r2SCAN+SOC predicts that a cadmium substitutional on aluminum (Cd_Al) in Sr2CaPt7Al2 (space group R-3m) (12.5% Cd-doped) has a N(E) within ~0.4 eV of EF of 0.410 states/eV per atom. rev-vdW-DF2 gives KSrRhH6 (space group F-43m) an effective mass of electrons of 0.60 m_0. DFT-r2SCAN predicts that a neutral phosphorus-on-germanium antisite (P_Ge) in Zr2Cu2GeSiP2 (space group P-4m2) (supercell size: 32 atoms) has a mean outward displacement of first-shell atoms from the defect site of -0.025 Å and a maximum atomic displacement in the host lattice of 0.043 Å. PET-OMAD-S (machine-learned potential) gives a neutral sulfur-site vacancy (V_S) (site 1 of 3) in La3CdAlS7 (space group P63) (24-atom simulation cell, with respect to the elemental phases) an energy of formation of 2.84 eV. r2SCAN+rVV10 predicts that a neutral zirconium-on-lead antisite (Zr_Pb) in PbAl2ZrO6 (space group R3) (supercell size: 70 atoms) has a net μ_spin per cell of 2 μB and a largest atomic spin magnetic moment of 0.515 μB. DFT-HSE06 gives a neutral nitrogen interstitial (N_i) in VIr7 (space group Fm-3m) (supercell size: 32 atoms) a N(E) within ~0.4 eV of EF of 0.573 states/eV per atom. DFT-HSE06 predicts that the (010) surface of BaN3Cl (space group P21/m) (8.9 Å film) has a calculated band-gap energy of 5.38 eV. LDA (VWN) predicts that PuRh3 (space group Pm-3m) has a N(E) within ~0.2 eV of EF of 4.485 states/eV per atom and an average Fermi velocity of 0.948 10⁵ m/s. DFT-HSE06 predicts that a neutral copper-site vacancy (V_Cu) in CuGa2Te4 (space group I-42m) (supercell size: 35 atoms) has a N(E) within ~0.4 eV of EF of 0.292 states/eV per atom. DFT (LDA) gives a neutral selenium-site vacancy (V_Se) (site 3 of 3) in Hf2Zr2S5Se3 (space group Pm) (supercell size: 24 atoms) (remark: doubtful: the moment doesn't fit the electron count, so bands are partly filled on this k-mesh) a net μ_spin per cell of 1.432 μB and a largest atomic spin magnetic moment of 0.393 μB. DFT-r2SCAN gives a neutral antimony-on-tin antisite (Sb_Sn) in BaAu2SnSb (space group I-4m2) (supercell size: 25 atoms) a N(E) within ~0.4 eV of EF of 0.387 states/eV per atom. DFT-PBEsol predicts that a silver substitutional on nickel (Ag_Ni) in Ti2Ni2Al (space group P4/mbm) (1 in every 12 substituted) has a ΔE_sub of 1.35 eV. DFT-PBEsol gives a slab model of the (100) surface of LaZnGa3 (≈9 Å thick, Ga → Tl substitution at the outermost Ga sites) a mean nearest-neighbour distance of 2.697 Å, an out-of-plane distance between the outermost atoms of 7.789 Å and a minimum distance d_min from a substitution site to any atom in the rest of the slab of 2.717 Å. DFT-HSE06 predicts that CaPt3Ga2 (space group P6/mmm) has a compression modulus of 146 GPa. PET-OMat-S+D3(BJ) (machine-learned potential) gives Rb4SSe (space group P4/mmm) an average volume per atom of 40.3 Å³ per atom. DFT-PBEsol predicts that the (100) surface of CuClI (space group P-1) (8.1 Å film) has an IP of 6.11 eV. DFT-PBEsol gives LiV3O8 (lithium trivanadate) (space group P21/m) a calculated largest Eg near the Fermi energy of 1.590 eV and a calculated energy separation between the highest filled and lowest empty states of 1.590 eV. DFT-r2SCAN predicts that a neutral aluminum-on-phosphorus antisite (Al_P) (site 1 of 5) in In4Al2NP5 (space group Pm) (supercell size: 24 atoms) has a mean outward displacement of first-shell atoms from the defect site of 0.148 Å and a maximum atomic displacement in the host lattice of 0.194 Å. N12 gives the (010) face of CaMgNi2In4 (space group Amm2) (d_slab = 4.2 Å) (remark: doubtful: it includes the strain energy of another functional's geometry) a surface energy per unit area of 1.03 J/m2. Stillinger-Weber (force field) predicts that Cd3HgS2Te2 (space group P3m1) has a stiffness matrix element C44 of 23.14 GPa, a Poisson's ratio (Hill) of 0.290, a polycrystalline longitudinal sound velocity of 3.612 km s⁻¹, an aggregate shear-wave velocity VS of 1.963 km s⁻¹ and a θD from the mean sound velocity of 212.1 K. DFT-HSE06 gives a neutral Mo vacancy in V6MoFe (space group Pm-3) (32-atom cell, from the pure elements) (remark: doubtful: it includes the strain energy of another functional's geometry) an energy of formation of 2.37 eV. TASK gives Ag2CdGeS4 (space group I-42m) a calculated largest Eg near the Fermi energy of 1.683 eV and a calculated energy separation between the highest filled and lowest empty states of 1.683 eV. When Ag2CdGeS4 (Pna21) is measured, the band gap is 2.32 eV (UV/vis/NIR diffuse reflectance). DFT-HSE06 gives the (100) surface of Y2Rh2Zn (space group C2/c) (19.1 Å film) a calculated band-gap energy of 0.00 eV. DFT (LDA) gives a tungsten substitutional on tantalum (W_Ta) in TaNb2AlB8 (space group P6/mmm) (1 in every 4 substituted) a N(E) within ~0.4 eV of EF of 0.261 states/eV per atom. HSE03 predicts that a tungsten substitutional on vanadium (W_V) (next to 3 Ge and 7 Si) in V2Mo2Ge3Si5 (space group Amm2) (1 in every 6 substituted) has a N(E) within ~0.4 eV of EF of 0.290 states/eV per atom. DFT-PBEsol predicts that a zinc substitutional on nickel (Zn_Ni) in MgScNi4 (space group F-43m) (1 in every 16 substituted) has a ΔE_sub of 0.01 eV. DFT-HSE06 gives an indium substitutional on silver (In_Ag) (next to 5 Ag and 5 Sc) in Sc2AuAg3 (space group P4mm) (1 in every 12 substituted) a ΔE_sub of -0.23 eV. DFT-PBEsol predicts that a neutral Ge vacancy in NbWGeSi3 (space group P4mm) (24-atom cell) has a N(E) within ~0.4 eV of EF of 0.436 states/eV per atom. OFR2 gives a neutral carbon interstitial (C_i) in Co2Pt (space group I4/mmm) (27-atom supercell, Pt-rich conditions) (remark: doubtful: it includes the strain energy of another functional's geometry) an energy of formation of 0.94 eV. DFT-r2SCAN gives a germanium substitutional on carbon (Ge_C) in Zr4RuAlC2 (space group P-6m2) (1 in every 8 substituted) a N(E) within ~0.4 eV of EF of 0.532 states/eV per atom. DFT-PBEsol gives a carbon substitutional on nitrogen (C_N) (site 2 of 5) in Zr3Ti5N8 (space group F222) (1 in every 16 substituted) a ΔE_sub of 1.80 eV. rVV10 predicts that NbMoWSe6 (space group Cm) has a N(E) within ~0.4 eV of EF of 0.420 states/eV per atom and a NbMo2Se6–NbW2Se6 mixing energy (Cm endmembers as reference) of -0.775 meV/atom.